Simulation summary

| Formula | Symmetry | Case | Functional | Remark | Result | lab value |
|---|---|---|---|---|---|---|
| MgO | - | - | GW (G0W0 from PBE) | - | calculated bandgap energy 7.34 eV | band gap 7.8 eV (magnesia) |
| MgZnO2 | P3m1 | -1.5% uniaxial strain along [11-20] | rigid-ion Morse (force field) | - | strain energy 0.779 meV atom⁻¹; uniaxial stress σ (positive in tension) -1.430 GPa | - |
| A-site-ordered spinel CuInCr4S8 | - | - | DFT-LDA | - | net spin moment 0.84 μB/atom | - |
| Ni3SO6 | R3 | - | rev-vdW-DF2+U | not the ground state | maximum spin magnetic moment on a single atom 1.750 μ_B | - |
| Sr2RuNbO6 | P4/mmm | - | DFT (PBE) | - | unit cell dimension a 4.033 angstrom; c-axis length 7.974 angstrom; ρ_calc 5.957 g cm⁻³; mean nearest-neighbour distance 2.137 angstrom; min. Sr–1NN distance 2.711 angstrom; longest Sr bond length in the first coordination shell 2.966 angstrom | - |
| Ca2SbF | R-3m | - | PET-MAD-S 1.6 (machine-learned potential) | - | ΔH_f -1.97 eV/atom | - |
| Y2InAlN4 | P2/m | - | DFT (PBEsol) | - | cell volume per atom 12.4 A^3/atom | - |
| CsYHgSe3 | Cmcm | (001) biaxial strain, ε_∥ = +2%, ε_⊥ = 0 | HSE06@PBE | - | calculated minimum direct band gap 2.274 eV | unstrained CsYHgSe3 (orthorhombic, Cmcm): band gap 2.54 eV (single crystal, (001) face, measured on (001) crystal face) |
| orthorhombic LaTaO4 | - | biaxial ε_∥ = +3.6%, (001) plane | DFT (PBEsol) | - | unit cell dimension a 4.086 angstrom; b-axis length 15.19 angstrom; c-axis length 5.438 angstrom; ρ_calc 7.553 g cm⁻³; mean nearest-neighbour distance 2.040 angstrom; min. Ta–1NN distance 1.924 angstrom | LaTaO4 (Cmc21): a = 3.931, b = 14.793, c = 5.618 Å (diffraction, on the paper's own axes) |
| hcp Al | - | - | PET-OMAD-S (machine-learned potential) | - | elastic stiffness c44 9.44 GPa; polycrystalline Poisson's ratio ν (Hill average) 0.384; polycrystalline longitudinal sound velocity 6.156 km/s; polycrystalline shear wave velocity 2.675 km/s; θ_D from elastic constants 354.9 K | Al (cubic, Fm-3m): Debye temperature 420 K; Al (fcc, Fm-3m): transverse speed of sound 3.146 km/s (resonant ultrasound spectroscopy); Al (phase not stated): Poisson's ratio 0.34 (polycrystal, 73 K, annealed), longitudinal speed of sound 6.42 km/s (298 K, orientation average) |
| MnSe | P63/mmc | - | DFT-LDA | - | cell volume per atom 15.1 A^3/atom | MnSe (P63mc): volume 24.70 Å³/atom (diffraction) |
| Mg2TiGeO6 | R3 | lattice fixed to that of Mg2SnGeO6 | GW (G0W0 from PBEsol) | - | calculated bandgap energy 5.06 eV | - |
| Fe3PdPtNi | P3m1 | - | DFT-LDA | - | calculated bandgap energy 0.00 eV | - |
| HgZnS2 | P63mc | at 3 GPa | GLLB-SC | - | effective mass of electrons 0.12 m_e | - |
| Ga6PNAs3Sb | Cm | biaxial ε_∥ = -1%, (010) plane | MACE-MPA-0 (machine-learned potential) | - | cell volume per atom 21.5 A^3/atom | - |
| cubic Sc2O3 | Ia-3 | under +2.25% shear between [001] and [110] | DFT (r2SCAN) | - | calculated bandgap energy 4.38 eV | unstrained Sc2O3 (Ia-3): band gap 5.9 eV (single crystal) |
| Ni3B | Pnma | +1.2% [010] uniaxial strain | DFT (r2SCAN) | - | cell volume per atom 9.2 A^3/atom | unstrained Ni3B (Pnma): volume 9.48 Å³/atom (293 K, diffraction) |
| WS2 | - | freestanding sheet, biaxial strain ε_∥ = +2% | PET-OMat-S+D3(BJ) (machine-learned potential) | without LO-TO splitting | ω_max(Γ) 423 cm^-1 | - |
| La2NiSi3 | P-6m2 | - | PET-OMat-S (machine-learned potential) | - | cell volume per atom 21.0 A^3/atom | - |
| layered hexagonal AlN | - | - | r2SCAN+D4 | - | total (electronic + ionic) dielectric constant 18.6 | AlN (wurtzite, P63mc): static permittivity 8.5 (approximate) |
| SnSiGe2 | P-4m2 | biaxial ε_∥ = -0.75%, (100) plane | GFN1-xTB (tight binding) | - | cell volume per atom 25.0 A^3/atom | - |
| Ge2Si9C | P3m1 | (0001) biaxial strain, ε_∥ = +1.6%, ε_⊥ = 0 | LAK | - | density of states within about 0.4 eV of the Fermi energy 0.043 states/eV per atom | - |
| chalcopyrite BeSiN2 | I-42d | +1.6% uniaxial strain along [001] | DFT (PBEsol) | - | total (electronic + ionic) dielectric constant 8.6 | - |
| WV3O8 | Cmmm | - | DFT (PBE) | - | ΔH_f -2.28 eV/atom | - |
| rutile GeO2 | P42/mnm | biaxial ε_∥ = -1%, (001) plane | DFT (PBEsol) | - | total (electronic + ionic) dielectric constant 13.4 | unstrained GeO2 (P42/mnm): static permittivity 14.5 (single crystal, in the basal plane, infrared reflectance) |
| BeAl2S4 | - | freestanding sheet | DFT (PBEsol) | - | calculated minimum direct band gap 1.962 eV | - |
| Ba2ScTaO6 | Pmm2 | (010) biaxial strain, ε_∥ = -3%, ε_⊥ = 0 | DFT (PBEsol) | - | lowest Γ-point phonon frequency excluding acoustic modes (imaginary reported as negative) 95.22 cm^-1 | - |
| Mg3ZnO4 | P4/mmm | - | DFT (PBEsol) | - | ρ_calc 4.442 g cm⁻³; mean nearest-neighbour distance 2.103 angstrom; unit cell dimension a 2.992 angstrom; c-axis length 8.450 angstrom; minimum distance from Zn to any other atom 2.115 angstrom | - |
| WMoS4 | - | freestanding sheet, ε_yy = +3%, other strain components zero, y in-plane and ⊥ shortest lattice vector | DFT-LDA | - | CBM depth below vacuum 4.47 eV | - |
| AgNO2 | Imm2 | - | r2SCAN+D3(BJ) | - | unit cell dimension a 3.202 angstrom; b-axis length 6.358 angstrom; c-axis length 5.120 angstrom; ρ_calc 4.902 g cm⁻³; mean nearest-neighbour distance 1.503 angstrom | a = 3.528, b = 6.172, c = 5.181 Å (diffraction, on the paper's own axes), density 4.453 g/cm³ |
| BaGaGeH | P3m1 | lattice fixed to that of SrGaGeH | MACE-MPA-0 (machine-learned potential) | - | compression modulus 78 GPa | - |
| HfZr2N3 | I4/mmm | +1.6% [001] uniaxial strain | SevenNet-0 (machine-learned potential) | - | strain energy 3.328 meV atom⁻¹; uniaxial stress σ (positive in tension) 5.397 GPa | - |